Computed values

| compound | symmetry | system | functional | remark | result | experiment |
|---|---|---|---|---|---|---|
| LiH3N3C3O3Cl | R3m, rhombohedral | neutral hydrogen-site vacancy, 28-atom simulation cell | r²SCAN-L | - | total spin moment per cell 1 μB; maximum local spin moment 0.415 μB | - |
| Sc3Cu2Al | P4/mmm | (101) surface, 12.3 Å film | WC | doubtful: it includes the strain energy of another functional's geometry | surface energy γ 1.89 J/m² | - |
| CuSiAsS(11-20) surface | R3m, rhombohedral | 9.4 Å thick film | LDA | - | EA 5.02 eV | - |
| Sc5CO5 | C2/m, monoclinic | neutral oxygen-site vacancy (site 1 of 3), 33-atom simulation cell | r²SCAN+D3(BJ) | - | mean density of states in a window of roughly ±0.4 eV centred on EF 0.240 states/eV per atom | - |
| Pd2PtGe2(010) surface | Cmc21, orthorhombic | 20.4 Å thick film | r²SCAN+SOC | - | work function 4.61 eV | - |
| Ni3Se4O10Cl2 | C2/m, monoclinic | - | MACE-MPA-0 (machine-learned potential) | not the ground state | compression modulus 43 GPa | - |
| Cd2GeSiP4 | I-4 | - | LDA | - | reciprocal of the direction-averaged inverse hole effective mass 0.251 m_0; G_VRH 41.46 GPa; Hill-averaged Young's modulus 107.0 GPa; elastic constant C11 127.5 GPa; elastic constant C12 64.52 GPa; elastic constant C13 67.80 GPa | - |
| Mg3V2O8 | R-3m | - | HSE | - | ρ 3.475 g cm⁻³; average distance from each atom to its closest neighbor 1.765 angstrom; unit cell dimension a 5.571 angstrom; lattice parameter c 16.15 angstrom; mean interatomic distance between magnesium and its 6 nearest neighbouring atoms 2.253 angstrom | Mg3V2O8 (orthorhombic, Cmce): density 3.473 g/cm³ (calculated from unit cell, X-ray) |
| Sr3Cu2Ge3 | Cmcm | neutral Sr vacancy (9-fold site), 32-atom cell | HSE | - | mean density of states in a window of roughly ±0.4 eV centred on EF 0.372 states/eV per atom | - |
| NbWPd2Si2 | P21/m | (010) surface, 7.4 Å film | GGA-PBEsol | - | mean density of states in a window of roughly ±0.2 eV centred on EF 0.707 states/eV per atom | - |
| BaAgAuSnSe4 | C2, monoclinic | neutral native silver interstitial, 32-atom cell, μi = μi(pure element) | PET-OMat-S (machine-learned potential) | - | defect formation enthalpy ΔHf 0.93 eV | - |
| aluminum niobate | P2/c, monoclinic | substitutional magnesium impurity at the aluminum site, sublattice concentration 1/8 | HSE | doubtful: the k-mesh, or the interpolation on it, may be too coarse | calculated maximum gap around the Fermi energy 4.690 eV; total spin moment per cell 0.258 μB; maximum local spin moment 0.031 μB | - |
| Ti2TaMo3(11-20) surface | P3m1, trigonal | 9.1 Å thick film | HSEsol | - | calculated bandgap 0.00 eV | - |
| YFe4Ge2 | P42/mnm | (100) surface, 3.6 Å film | r²SCAN | doubtful: it includes the strain energy of another functional's geometry | surface energy γ 1.70 J/m² | - |
| VCu2(10-10) surface | P6/mmm, hexagonal | 7.2 Å thick film | optB86b-vdW | - | calculated bandgap 0.00 eV | - |
| Pd6Pt2In | Immm, orthorhombic | - | SevenNet-0 (machine-learned potential) | - | G_VRH 35.19 GPa; Hill-averaged Young's modulus 98.72 GPa; Γ-point frequency of the computational cell's topmost phonon branch 154.0 cm⁻¹; excess enthalpy over a mechanical mixture of I4/mmm Pt8In and I4/mmm Pd8In -8.391 meV atom⁻¹; Poisson's ratio (Voigt–Reuss–Hill average) 0.403; polycrystalline P-wave velocity 4.063 km s⁻¹ | - |
| Ta2WMo(110) surface | P4/mmm, tetragonal | 9.1 Å thick film | HSE | - | calculated bandgap 0.00 eV | - |
| Cd2Zn3TeSSe3 | Pm, monoclinic | - | N12 | - | calculated bandgap 0.56 eV | - |
| Au3InBi2 | Cmcm, orthorhombic | - | GGA-PBEsol | - | formation enthalpy -0.12 eV per atom | - |
| MgNiO3 | Pnma | (100) surface, 10.2 Å film | r²SCAN-L | doubtful: it includes the strain energy of another functional's geometry | surface energy γ 1.63 J/m² | - |
| Pd2Ni6N | - | (111) slab, film thickness ~8 Å, plane indexed on the ordered lattice, Cu replacing the outermost Ni atoms | r²SCAN | - | mean density of states in a window of roughly ±0.2 eV centred on EF 0.695 states/eV per atom; near-EF spin polarization -43.06 %; maximum local spin moment 0.572 μB | - |
| NbCo2Ga | Fm-3m, cubic | - | MACE-MPA-0 (machine-learned potential) | - | V/N 13.1 Å³/atom | volume 13.17 Å³/atom (diffraction) |
| CoGaGe(110) surface | F-43m, cubic | 9.8 Å thick film | GGA-PBEsol | - | mean density of states in a window of roughly ±0.2 eV centred on EF 0.680 states/eV per atom | - |
| Ga4Al2PAs5 | R3 | - | WC | doubtful: it includes the strain energy of another functional's geometry | formation enthalpy -0.36 eV per atom | - |